DFT results

Calculations on hexagonal MnCsI3 (P6_3/mmc, No. 194) (-3.6% biaxial strain in the (0001) plane) with r2SCAN yield a calculated bandgap energy of 2.73 eV.
With LDA, we obtain for monoclinic GeSi3O8 (C2, No. 5) a calculated bandgap energy of 4.59 eV.
Calculations on orthorhombic CoBaSO (Cmcm, No. 63) (+2.25% uniaxial strain along [010]) with WC yield a calculated bandgap energy of 0.00 eV. As measured, unstrained CoBaSO (Cmcm) has a band gap of 1.3 eV (single crystal, 295 K, optical conductivity from reflectance).
With GW (G0W0 from PBE), we obtain for tetragonal Ti2ZrHfO8 (I-4, No. 82) a calculated bandgap energy of 4.88 eV.
Calculations on rhombohedral Al2GaInO6 (R3, No. 146) (-1.5% uniaxial strain along [11-20]) with HSE06@PBE yield a calculated bandgap energy of 4.52 eV.
With HSE06, we obtain for a two-dimensional structure of Y2OSe2 a calculated bandgap energy of 0.83 eV.
Calculations on tetragonal ZnCa2N2 (I4/mmm, No. 139) (+2.4% uniaxial strain along [110]) with GW (G0W0 from PBEsol) yield a calculated bandgap energy of 1.69 eV. Experiment gives unstrained ZnCa2N2 (crystalline ZnCa2N2, I4/mmm) a band gap of 1.6 eV (powder).
With HSE06@PBE, we obtain for rhombohedral SbCl3 (R-3, No. 148) a calculated bandgap energy of 4.37 eV.
Calculations on trigonal Zn3MgO4 (P3m1, No. 156) (-1.2% biaxial strain in the (11-20) plane) with PBEsol+U yield a calculated bandgap energy of 1.70 eV. Experimentally, Zn3MgO4 (alloy, P63mc) has a band gap of 3.83 eV (film, optical absorption).
Calculations on hexagonal HfWTe4 (P-6m2, No. 187) (on the lattice of WReTe4) with LDA yield a calculated bandgap energy of 0.00 eV.
Calculations on trigonal Hg2CdSeTe2 (P3m1, No. 156) with B3LYP yield a calculated bandgap energy of 0.51 eV.
With PBEsol, we obtain for tetragonal TaTi (P4/mmm, No. 123) a calculated bandgap energy of 0.00 eV.
With optB88-vdW, we obtain for InAl2BN4 (Cm) a calculated bandgap energy of 1.66 eV.
With HSE06@PBE, we obtain for monoclinic Al2Ga6NP7 (Pm, No. 6) (-1.6% biaxial strain in the (100) plane) a calculated bandgap energy of 1.43 eV.
With SCAN, we obtain for rock-salt NaBr a calculated bandgap energy of 4.99 eV. Experiment gives it a band gap of 7.1 eV.
Calculations on orthorhombic Ag8S (Immm, No. 71) (started as Immm) with LDA yield a calculated bandgap energy of 0.00 eV.
With HSE06, we obtain for Ba2TiO4 (I4/mmm) (on the lattice of Ba2HfO4) a calculated bandgap energy of 3.14 eV.
With GW (G0W0 from PBE), we obtain for monoclinic AlGa5N6 (Cm, No. 8) a calculated bandgap energy of 3.49 eV.
Calculations on rhombohedral Zn4MgS5 (R3m, No. 160) (-3.6% uniaxial strain along [11-20], other dimensions held) with PBE0 yield a calculated bandgap energy of 4.17 eV.
Calculations on orthorhombic TiHf3O8 (Immm, No. 71) with HSE06 yield a calculated bandgap energy of 4.30 eV.
Calculations on monoclinic Al2Ga4P5As (Cm, No. 8) (+1% biaxial strain in the (001) plane) with GW (G0W0 from PBE) yield a calculated bandgap energy of 2.00 eV.
Calculations on BaCaGa4O8 (Imm2) (-1% biaxial strain in the (001) plane) with HSE06@PBE yield a calculated bandgap energy of 4.90 eV.
Calculations on rhombohedral GaAlO3 (R3c, No. 161) (+2% biaxial strain in the (11-20) plane) with GW (G0W0 from PBE) yield a calculated bandgap energy of 5.81 eV. As measured, GaAlO3 (alloy, R-3c) has a band gap of 6.45 eV (film, XPS energy-loss onset).
With HSE06@PBE, we obtain for beta-Ga2O3 (C2/m) a calculated bandgap energy of 4.01 eV. When Ga2O3 (C2/m) is measured, the band gap is 4.6 eV (β).